chalcopyrite MgSiP2 in I-42d | PBE | enthalpy of formation: -0.4 eV per atom
Co$_{2}$VGa in Fm$\bar{3}$m | PBEsol | enthalpy of formation: -0.3 eV per atom; vs experimental value: formation enthalpy -113.6 kJ/mol (powder, 298 K, high-temperature direct synthesis calorimetry)
calomel (HgCl) | PET-MAD (a learned potential that was trained on r²SCAN), at its own relaxed structure and not DFT's | enthalpy of formation: -0.7 eV per atom; vs experimental value: formation enthalpy -265.4 kJ/mol for Hg2Cl2, or -0.6877 eV/atom (calomel, 298.15 K)
Ti$_{2}$Ag in I4/mmm | AM05 | enthalpy of formation: -0.1 eV per atom; vs experimental value: formation enthalpy -6.901 kJ/mol, or -0.02384 eV/atom (powder, direct synthesis calorimetry)
natrotantite (Na$_{2}$Ta$_{4}$O$_{11}$) | PBEsol | enthalpy of formation: -2.8 eV per atom
VMoO$_{5}$ in P4/n | r2SCAN | enthalpy of formation: -2.3 eV per atom
K$_{4}$Nb$_{6}$O$_{17}$ in Pna2$_{1}$ | LDA | enthalpy of formation: -2.9 eV per atom
diaoyudaoite (NaAl$_{11}$O$_{17}$) | PBEsol | enthalpy of formation: -3.0 eV per atom
Ni2ZrAl in Fm-3m | LDA | enthalpy of formation: -0.6 eV per atom
xenotime YPO$_{4}$ in I4$_{1}$/amd | HSE06 | enthalpy of formation: -3.2 eV per atom
α-CoI$_{2}$ | r²SCAN+D3 (remark: D3 may have made this false) | enthalpy of formation: -0.2 eV per atom; vs experimental value: formation enthalpy -0.307 eV/atom (CdI2 type)
alpha-NaVO$_{3}$ | revTPSS | enthalpy of formation: -2.3 eV per atom; vs experimental value: formation enthalpy -1151 kJ/mol (298 K)
MgS in F-43m | r²SCANh | enthalpy of formation: -1.7 eV per atom; vs experimental value: MgS (rock salt, Fm-3m): formation enthalpy -346 kJ/mol
CaAl$_{4}$O$_{7}$ in C2/c | r²SCAN+D4 | enthalpy of formation: -3.3 eV per atom; vs experimental value: formation enthalpy -4004 kJ/mol (298 K)
Th$_{3}$N$_{4}$ in R$\bar{3}$m | BEEF-vdW, with its ensemble's spread | enthalpy of formation: -1.6 eV per atom; vs experimental value: formation enthalpy -1300 kJ/mol (298 K)
B3 BeTe | HSE06+D3 | enthalpy of formation: -0.5 eV per atom
Rb$_{3}$Sb$_{2}$Br$_{9}$ in P$\bar{3}$m1 | revPBE+D3 | enthalpy of formation: -1.2 eV per atom
anti-CdI2-type Ta$_{2}$C | HSE06 | enthalpy of formation: -0.8 eV per atom; vs experimental value: formation enthalpy -51 kcal/mol (298 K)
A15 Nb3Al in Pm-3n | MACE-MPA-0 (a learned potential that was trained on PBE), at its own relaxed structure and not DFT's | enthalpy of formation: -0.2 eV per atom; vs experimental value: formation enthalpy -77 kJ/mol (powder, 298 K, Knudsen effusion vapour pressure)
C15 HfV$_{2}$ in Fd$\bar{3}$m | PBEsol | enthalpy of formation: 0.0 eV per atom
celestine (SrSO$_{4}$) in Pnma | HSEsol | enthalpy of formation: -2.4 eV per atom; vs experimental value: formation enthalpy -1453.1 kJ/mol (298 K)
Fe7C3 in Pnma | revPBE | enthalpy of formation: 0.1 eV per atom
anglesite (PbSO$_{4}$) in Pnma | r²SCAN0 | enthalpy of formation: -1.6 eV per atom; vs experimental value: formation enthalpy -919.94 kJ/mol (anglesite, 298 K)
double perovskite La$_{2}$MgTiO$_{6}$ | PBEsol | enthalpy of formation: -3.4 eV per atom
α-Rh$_{2}$O$_{3}$ | rev-vdW-DF2 | enthalpy of formation: -0.8 eV per atom; vs experimental value: Rh2O3 (phase not stated): formation enthalpy -383 kJ/mol (298 K)
SbSeI in Pnma | RPBE (remark: it relaxed far from the starting structure) | enthalpy of formation: -0.3 eV per atom; vs experimental value: formation enthalpy -22.3 kcal/mol (vapour pressure measurement)
CaFe4Sb12 in Im-3 | HSE06+D3 | enthalpy of formation: -0.1 eV per atom
CeCoIn$_{5}$ in P4/mmm | rev-vdW-DF2 | enthalpy of formation: -0.3 eV per atom
alpha-Cs$_{3}$Sb$_{2}$Cl$_{9}$ in P321 | r2SCAN | enthalpy of formation: -1.6 eV per atom
CaGa$_{2}$O$_{4}$ in Pna2$_{1}$ | revPBE+D3 | enthalpy of formation: -2.2 eV per atom
ferberite (FeWO4) in P2/c | revPBE+D3 (remark: D3 may have made this false) | enthalpy of formation: -1.7 eV per atom; vs experimental value: formation enthalpy -1155 kJ/mol (298 K)
GdCd$_{4}$O(BO$_{3}$)$_{3}$ in Cm | PBE0 | enthalpy of formation: -2.1 eV per atom